{"compound": "Ba3Ta2Se9", "space_group": "P21/c", "method": "r2SCANh", "computed E_g (direct) [eV]": 2.07, "expt.": "band gap 1.6 eV (monoclinic Ba3TM2Se9 type, powder, 298 K, UV-vis diffuse reflectance)"}
{"compound": "sphalerite-type copper monofluoride", "method": "r2SCAN0", "computed E_g (direct) [eV]": 1.36}
{"compound": "As1 K1 Se2", "space_group": "Cc", "method": "PBE", "computed E_g (direct) [eV]": 1.68}
{"compound": "Cu2 O2 Pb1", "space_group": "C2/c", "method": "B3LYP", "computed E_g (direct) [eV]": 2.52, "expt.": "band gap 1.7 eV (powder, optical measurement)"}
{"compound": "boron antimonide", "space_group": "F-43m", "method": "PBE0", "computed E_g (direct) [eV]": 4.25}
{"compound": "vysotskite (palladium monosulfide)", "space_group": "P42/m", "method": "PBE0", "computed E_g (direct) [eV]": 1.77, "expt.": "band gap 1.6 eV"}
{"compound": "α-dibismuth trimolybdenum dodecaoxide", "system": "at the r²SCAN equilibrium geometry", "method": "mTASK", "computed E_g (direct) [eV]": 3.46, "expt.": "band gap 2.88 eV"}
{"compound": "plumbous oxide", "space_group": "P4/nmm", "method": "HSE06+D3", "computed E_g (direct) [eV]": 3.31, "expt.": "smallest direct gap 2.84 eV (300 K, optical absorption)"}
{"compound": "Cs1 Lu7 S11", "space_group": "Cmce", "method": "optB88-vdW", "computed E_g (direct) [eV]": 1.93}
{"compound": "calcite CaCO3", "space_group": "R-3c", "method": "PBE0", "computed E_g (direct) [eV]": 8.15}
{"compound": "Cs1 Cu2 I3", "space_group": "Cmcm", "system": "geometry optimized at the r²SCAN+rVV10 level", "method": "LC-ωPBE", "computed E_g (direct) [eV]": 7.93}
{"compound": "barium pentatitanate", "space_group": "P21/c", "method": "B3LYP", "computed E_g (direct) [eV]": 4.62}